We ran B3LYP on Ca12Al14O33 (space group I-4) and found that its theoretical smallest valence-to-conduction band separation at the same k-point is 3.53 eV. As measured, Ca12Al14O33 (C12A7 cage structure, I-43d) has an optical gap of 5.0 eV (approximate value). We ran MS2 on lithium nickel phosphate (space group Pnma) (remark: in its own antiferromagnetic order) and found that its magnetic moment is 0.00 Bohr magnetons per atom. We ran B3LYP on cryolite-type potassium hexafluoroyttrate (space group P2_1/c) and found that its a-axis lattice constant is 6.383 Å, its b lattice parameter is 6.621 Å, its c is 11.067 Å and its β is 124.30 degrees. In experiments on K3YF6 (P21/c), a = 6.338, b = 6.543 Å (single crystal, single-crystal X-ray diffraction, on the paper's own axes). We ran PBE0 on spinel silicon nitride and found that its theoretical smallest valence-to-conduction band separation at the same k-point is 5.58 eV. In experiments on Si3N4 (Fd-3m), the band gap is 5.05 eV.